Q: What does r²SCAN give for a neutral S-on-Pb antisite in PbSnS2 in Amm2 (24-atom cell)?
A: The mean outward relaxation of the nearest neighbours around the defect is 0.061 Å and the largest host-atom relaxation distance is 0.183 Å.

Q: What does PBE+D4 give for a neutral In-on-Ga antisite (site 2 of 2) in In3GaSe4 in P3m1 (48-atom cell, from the pure elements) (remark: doubtful: it includes the strain energy of another functional's geometry)?
A: The defect formation enthalpy ΔH$_{f}$ is -0.05 eV.

Q: What does GGA-PBE give for a (11-20)-oriented surface of ilmenite-type lithium tantalate (10.5 Å film)?
A: The electron affinity is 2.93 eV.

Task: estimate the GGA-PBEsol result for a (0001)-oriented surface of hexagonal ordered Sn$_{0.5}$Ge$_{0.5}$ in P-6m2, hexagonal (14.4 Å film, hydrogen-capped).
Answer: calculated electronic band gap 0.00 eV

Q: What does HSE06@PBE give for a (110)-oriented surface of chalcopyrite lithium indium diselenide in I-42d, tetragonal (4.2 Å film)?
A: The calculated minimum vertical band gap is 3.294 eV.
Experimentally, bulk LiInSe2 (orthorhombic, Pna21) has a band gap of 2.86 eV (direct).

Task: estimate the WC result for B20 MnSi in P213.
Answer: electronic density of states near the Fermi level (within about 0.2 eV) 0.656 states/eV per atom, spin polarisation near the Fermi level -40.56 % and largest on-site spin moment 0.965 Bohr magnetons
In experiments on it, the ordered moment is 0.4 μB (B20, for Mn, approximate, helical ordered state).

Task: estimate the PBE+D3(BJ) result for Sn on the Ga site (Sn$_{\mathrm{Ga}}$) (6-fold site) in monoclinic GaAlGeO$_{5}$ in Pc, monoclinic (1 in 4) (remark: doubtful: it includes the strain energy of another functional's geometry).
Answer: substitution energy 2.12 eV

Q: What does revPBE give for tetragonal MgZnBiSbN$_{4}$ in I-4m2, tetragonal?
A: The electronic density of states near the Fermi level (within about 0.4 eV) is 0.204 states/eV per atom.

Q: What does GGA-PBEsol give for Zr substituting for Ti in TiNbH4 in R-3m (1 in 4)?
A: The substitution energy is -0.05 eV.

Q: What does r²SCAN give for N on the O site (N$_{\mathrm{O}}$) (next to 2 Ta) in monoclinic TaNbO$_{5}$ in Pm, monoclinic (1 in 20)?
A: The substitution energy is 5.30 eV.

Task: estimate the WC result for monoclinic Ga$_{2}$Al$_{2}$GeO$_{8}$ in C2/m, monoclinic (remark: doubtful: it includes the strain energy of another functional's geometry).
Answer: formation enthalpy -2.29 eV atom⁻¹

Task: estimate the PBE+D3(BJ) result for a 2D form of ReMo2WS8 in No. 6 (1 layer).
Answer: cleavage energy 0.59 J/m²

Q: What does r2SCAN+D3(BJ) give for Te on the I site (Te$_{\mathrm{I}}$) in cubic CsRbSnI$_{6}$ in F-43m, cubic (16.7% Te) (remark: doubtful)?
A: The net spin magnetic moment per cell is 1.031 Bohr magnetons and the largest on-site spin moment is 0.382 Bohr magnetons.

Q: What does GGA-PBE give for O on the N site (O$_{\mathrm{N}}$) in monoclinic Ga$_{2}$Al$_{2}$NP$_{3}$ in C2, monoclinic (1 in 4)?
A: The substitution energy is -1.51 eV.

Task: estimate the r2SCAN+rVV10 result for a 2D slab of monoclinic MgP$_{2}$SnS$_{6}$ in C2, monoclinic (2 layers).
Answer: cleavage energy 0.24 J/m²

Task: estimate the LDA result for a 2D slab of trigonal ZrSn$_{3}$Se$_{8}$ in P-3m1, trigonal (1 layer) (remark: doubtful: the gap is so narrow that the bands may be crossed or inverted).
Answer: calculated minimum vertical band gap 0.090 eV

Q: What does rVV10 give for tetragonal LaMnSi in P4/nmm, tetragonal?
A: The electronic density of states near the Fermi level (within about 0.2 eV) is 0.718 states/eV per atom, the spin polarisation near the Fermi level is -58.45 % and the largest on-site spin moment is 1.896 Bohr magnetons.
In experiments on it, the ordered moment is 3.27 μB (for Mn, at 1.4 K, by neutron diffraction, on a polycrystal).

Task: estimate the GGA-PBEsol result for a 2D slab of HgSbS$_{3}$.
Answer: unit-cell edge length a 6.434 Å, b 6.474 Å, mean distance to the closest neighbouring atom 2.378 Å, distance between the outermost atomic planes 5.146 Å and average distance from S to the nearest atom 2.359 Å

Task: estimate the SCAN result for monoclinic yttrium niobate in P2/c, monoclinic.
Answer: harmonic mean of the directional hole effective masses 1.775 m_0

Task: estimate the SevenNet-l3i5 (machine-learned potential) result for hexagonal ordered W$_{0.5}$Mo$_{0.5}$Co$_{3}$ in P-6m2, hexagonal.
Answer: formation enthalpy -0.12 eV atom⁻¹

Q: What does HSE06@PBE give for a sheet of HfSn3S8 in P-3m1 (1 layer)?
A: The electron affinity is 5.54 eV.

Q: What does GGA-PBEsol give for cubic BaZrO3 in Pm-3m?
A: The modulus of rigidity (Hill average) is 98.53 GPa, the modulus of elasticity (Hill average) is 246.0 GPa, the C11 is 322.5 GPa, the C12 is 83.08 GPa, the C44 is 86.48 GPa and the isotropic Poisson ratio (VRH) is 0.248.
Experimentally, it has a shear modulus of 103 GPa, a Young's modulus of 243 GPa and a Poisson's ratio of 0.237 (polycrystal, 96% dense, 298 K).

Task: estimate the PW91 result for a (001)-oriented surface of clinocervantite (antimony tetroxide) (9.2 Å film).
Answer: E$_{vac}$ − E$_{F}$ 5.12 eV

Task: estimate the GGA-PBEsol result for Mg2Hg6SeSTe6 in R3m (remark: doubtful: the gap is so narrow that the bands may be crossed or inverted).
Answer: calculated electronic band gap 0.02 eV

Q: What does GGA-PBE give for orthorhombic HfTaNbTiO$_{8}$ in Cmm2, orthorhombic?
A: The volume per atom is 12.0 Å³ per atom.

Task: estimate the GGA-PBE result for P substituting for O (site 1 of 3) in KLaTi2O6 in Amm2 (16.7% P).
Answer: unit-cell edge length a 8.741 Å, b 6.259 Å, length of lattice vector c 6.259 Å, average nearest-neighbor distance at the 2-coordinate dopant site 2.646 Å and relative change in volume per atom 30.66 %

Q: What does GGA-PBE give for a (010)-oriented surface of orthorhombic lithium cuprate in Immm, orthorhombic (7.4 Å film)?
A: The E$_{vac}$ − E$_{F}$ is 3.04 eV.

Q: What does GGA-PBE give for a (10-10)-oriented surface of hexagonal dihafnium sulfide in P6$_{3}$/mmc, hexagonal (11.6 Å film)?
A: The electronic density of states near the Fermi level (within about 0.2 eV) is 0.708 states/eV per atom.

Q: What does GGA-PBE give for monoclinic Sc$_{2}$AlN$_{3}$ in C2/m, monoclinic?
A: The mean separation ⟨d⟩ between aluminum and its 6 closest neighbors is 2.135 Å.

Task: estimate the GGA-PBEsol result for Si5CGe4 in Cm (remark: doubtful).
Answer: calculated gap between the highest occupied and lowest unoccupied levels 0.111 eV

Q: What does PBE+U give for Zr on the Bi site (Zr$_{\mathrm{Bi}}$) in rhombohedral Li$_{2}$NbBiO$_{6}$ in R3, rhombohedral (1 in 4) (remark: doubtful)?
A: The net spin magnetic moment per cell is 0.999 Bohr magnetons.

Q: What does SevenNet-l3i5 (machine-learned potential) give for F on the O site (F$_{\mathrm{O}}$) (site 1 of 4) in orthorhombic BST50 in Amm2, orthorhombic (1 in 18)?
A: The substitution energy is -0.82 eV.